orthorhombic BiAl2SbO8 (Immm, #71) | HSE12 | calculated electronic band gap 3.02 eV
ZrVAg (P4/nmm), at 5 GPa | HSE06 | calculated electronic band gap 0.00 eV
orthorhombic InSc3N4 (Cmmm, #65) | HSE06 | calculated electronic band gap 1.87 eV
HfZr4 (I4/m) | rev-vdW-DF2 | calculated electronic band gap 0.00 eV
HfZr2AlC4 (Pmmm) | LDA | calculated electronic band gap 0.00 eV
fluorite-type Al2Au | GW (G₀W₀@PBE) | calculated electronic band gap 0.00 eV [experimental value: band gap = 0 eV (a metal, no gap)]
tetragonal Cu2BeSiS4 (I-42m, #121) | PBE0 | calculated electronic band gap 3.42 eV
hexagonal diamond Si, -3% biaxial strain in the (10-10) plane | B3LYP (remark: doubtful: the step to a band edge, which was taken from another method's bands, may not hold here) | calculated electronic band gap 1.09 eV [experimental value: unstrained Si (4-layer polytype, P63/mmc): band gap = 1.2 eV (optical transmission)]
tetragonal PdO (P42/mmc), +3% uniaxial strain along [001], other dimensions held | PBEsol | calculated electronic band gap 0.00 eV [experimental value: unstrained PdO (P42/mmc): band gap = 0.8 eV]
trigonal Ga8TeSe7 (P3m1, #156), +1.5% uniaxial strain along [11-20], other dimensions held | PBEsol+D3 | calculated electronic band gap 0.53 eV
tetragonal BiHfMg (P4/nmm, #129) | HISS | calculated electronic band gap 0.00 eV
orthorhombic Ga2InN3 (Imm2, #44), +2% biaxial strain in the (100) plane, other dimensions held | DD-PBE0 | calculated electronic band gap 1.16 eV
tetragonal WCaS4 (I41/a, #88) | DD-RSH-CAM | calculated electronic band gap 1.99 eV
triclinic HgCu2BrCl2I (P1, #1) | HSE06 | calculated electronic band gap 1.78 eV
trigonal Al4Ga2N5P (P3m1, #156), +2.25% biaxial strain in the (11-20) plane | HSE06 | calculated electronic band gap 0.00 eV
trigonal Mg2STe (P3m1, #156), -3% uniaxial strain along [0001] | PBEsol+D3(BJ) | calculated electronic band gap 1.50 eV
trigonal SnPtTe3S (P3m1, #156), +0.5% uniaxial strain along [11-20] | SCAN+rVV10 | calculated electronic band gap 0.00 eV
tetragonal GeC (P42/mnm, #136), on the lattice of SiC | DD-RSH-CAM | calculated electronic band gap 3.14 eV
monoclinic TaSrP2O8 (C2/m, #12) | r²SCAN | calculated electronic band gap 0.00 eV
rhombohedral Al3ScInN5 (R3m, #160), +2.4% uniaxial strain along [0001] | HSE12 | calculated electronic band gap 2.91 eV
tetragonal AlPtRh2 (P4/mmm, #123) | r2SCAN+SOC | calculated electronic band gap 0.00 eV
monoclinic Bi4Se4IBr2Cl (Cm, #8) | DD-PBE0 | calculated electronic band gap 1.90 eV
Li3Tl (Fm-3m) | r²SCAN | calculated electronic band gap 0.00 eV
half-Heusler CoTiAs, at 8 GPa | LDA | calculated electronic band gap 1.42 eV
trigonal ZnMgSe2 (P3m1, #156), at 3 GPa | r²SCAN | calculated electronic band gap 2.43 eV
orthorhombic SnGe5C2 (Cmm2, #35), at 2 GPa | HSE06 | calculated electronic band gap 0.00 eV
monoclinic RuNiPd8V2 (C2/m, #12), +2.4% uniaxial strain along [010], other dimensions held | HISS | calculated electronic band gap 0.00 eV
BeO (P42/mnm), +4.5% uniaxial strain along [100] | r²SCAN | calculated electronic band gap 7.88 eV [experimental value: unstrained BeO (P63mc): band gap = 10.6 eV]
Lu3FeSb (Pm-3m) | optB88-vdW | calculated electronic band gap 0.00 eV
rhombohedral GaN (R3m, #160), -1.6% biaxial strain in the (0001) plane | DD-PBE0 | calculated electronic band gap 3.36 eV [experimental value: unstrained GaN (phase not stated): band gap = 3.27 eV (direct, Γ point, cubic form implied by X and L points)]
orthorhombic ScYN2 (Pmmn, #59), -0.75% biaxial strain in the (001) plane | r2SCANh | calculated electronic band gap 0.99 eV
cubic HfMg2O4 (Fd-3m, #227) | DD-PBE0 | calculated electronic band gap 7.12 eV